{"compound": "ZrOs2", "space_group": "P63/mmc", "system": "at 4.5 GPa", "method": "DFT (PBE)", "cell volume per atom [Å^3/atom]": 16.7, "experiment": "ZrOs2 (P63/mmc) at ambient pressure: volume = 16.57 Å³/atom (diffraction)"}
{"compound": "rhombohedral CoMgO2", "space_group": "R-3m, No. 166", "system": "pressurized to 2 GPa", "method": "DFT (PBEsol)", "net magnetization [μB/atom]": 0.75}
{"compound": "rhombohedral CdO6Sn2Zn", "space_group": "R3, No. 146", "method": "MACE-MPA-0 (machine-learned potential)", "second-order elastic constant C44 [GPa]": 17.72, "ν_VRH": 0.374, "polycrystalline P-wave velocity [km/s]": 5.127, "transverse wave speed c_T in a polycrystalline solid [km/s]": 2.302, "elastic Debye temperature θ_D [K]": 331.7}
{"compound": "orthorhombic Ge8Lu4Pd", "space_group": "Pmm2, No. 25", "system": "pressurized to 5 GPa", "method": "DFT (PBE)", "D(E) averaged from about 0.4 eV below to about 0.4 eV above E_F [states/eV per atom]": 0.344}
{"compound": "hexagonal C2HfSi", "space_group": "P63mc, No. 186", "system": "+1.5% (0001) biaxial strain", "method": "DFT (PBE)", "frequency of the lowest Γ-point optical mode (negative values denote imaginary frequencies) [cm-1]": 34.63}
{"compound": "trigonal ordered Ta0.5Nb0.5N", "space_group": "P3m1, No. 156", "method": "PET-OMAD-S (machine-learned potential)", "second-order elastic constant C44 [GPa]": 42.54}
{"compound": "orthorhombic Bi2GeS2Te2", "space_group": "Imm2, No. 44", "system": "pressurized to 3 GPa", "method": "DFT (PBE)", "cell volume per atom [Å^3/atom]": 28.5}
{"compound": "trigonal H3Li2Na", "space_group": "P-3m1, No. 164", "system": "[11-20] axis strained uniaxially by -2%", "method": "MACE-MPA-0 (machine-learned potential)", "cell volume per atom [Å^3/atom]": 9.9}
{"compound": "Sn2SbNbO6", "space_group": "Pmm2", "system": "on the lattice of Pb2SbNbO6", "method": "DFT (PBEsol)", "calculated band gap [eV]": 0.00}
{"compound": "rhombohedral FeO3Ti", "space_group": "R3m, No. 160", "method": "vdW-DF-C09", "net magnetization [μB/atom]": 0.00}
{"compound": "orthorhombic CdMgO4Zn2", "space_group": "Amm2, No. 38", "system": "[001]–[010] shear strain: +2.25%", "method": "PBE0@PBE", "calculated smallest valence-to-conduction band gap at the same k-point [eV]": 3.045}
{"compound": "BiSbS3", "system": "sheet", "method": "DFT (PBE)", "remark": "doubtful", "conduction band minimum below the vacuum level [eV]": 5.34}
{"compound": "monoclinic CaP4Pd4Zr", "space_group": "C2/m, No. 12", "method": "r2SCAN meta-GGA", "formation enthalpy [eV per atom]": -0.82}
{"compound": "Hf4NbN5", "space_group": "I4/mmm", "method": "PET-OMat-S (machine-learned potential)", "frequency of the lowest Γ-point optical mode (negative values denote imaginary frequencies) [cm-1]": 74.47}
{"compound": "rhombohedral C3Si2", "space_group": "R3m, No. 160", "method": "DFT-LDA", "calculated band gap [eV]": 0.00}
{"compound": "trigonal Al2LaO6Y", "space_group": "P-3m1, No. 164", "method": "SevenNet-l3i5 (machine-learned potential)", "modulus of rigidity (Hill average) [GPa]": 53.74, "Young's modulus (Voigt–Reuss–Hill average) [GPa]": 144.5, "second-order elastic constant C11 [GPa]": 180.8, "second-order elastic constant C12 [GPa]": 124.6, "second-order elastic constant C13 [GPa]": 140.4, "second-order elastic constant C33 [GPa]": 258.4}
{"compound": "Na2VF6", "space_group": "P-31m", "method": "BLYP", "D(E) averaged from about 0.2 eV below to about 0.2 eV above E_F [states/eV per atom]": 0.698, "spin polarisation in the vicinity of the Fermi level [%]": 100, "maximum spin magnetic moment on a single atom [Bohr magnetons]": 0.793}
{"compound": "rhombohedral Li2MnO8V3", "space_group": "R3m, No. 160", "system": "pressurized to 2 GPa", "method": "DFT (PBE)", "cell volume per atom [Å^3/atom]": 10.1}
{"compound": "PtNiSi2", "space_group": "Pmc21", "system": "at 5 GPa", "method": "DFT (PBE)", "cell volume per atom [Å^3/atom]": 13.5}
{"compound": "monoclinic O6Sn5Zn", "space_group": "Pm, No. 6", "method": "rSCAN", "remark": "doubtful: it includes the strain energy of another functional's geometry", "formation enthalpy [eV per atom]": -1.41}
{"compound": "rhombohedral ordered Ta0.4Nb0.6N", "space_group": "R-3m, No. 166", "method": "PET-OMat-S (machine-learned potential)", "remark": "without LO-TO splitting", "highest optical phonon frequency at Γ [cm-1]": 528}
{"compound": "wurtzite carborundum", "system": "initial structure: wurtzite", "method": "PBE0+D3(BJ)-ATM", "calculated smallest valence-to-conduction band gap at the same k-point [eV]": 5.794, "experiment": "SiC (3C, F-43m): smallest direct gap = 6.0 eV (298 K)"}
{"compound": "rhombohedral Co8NbTi3", "space_group": "R3m, No. 160", "method": "DFT (PBEsol)", "D(E) averaged from about 0.4 eV below to about 0.4 eV above E_F [states/eV per atom]": 1.425}
{"compound": "rhombohedral MgO6Sn2Zn", "space_group": "R3, No. 146", "system": "+1% (11-20) biaxial strain", "method": "HSE06@PBE", "calculated band gap [eV]": 3.45}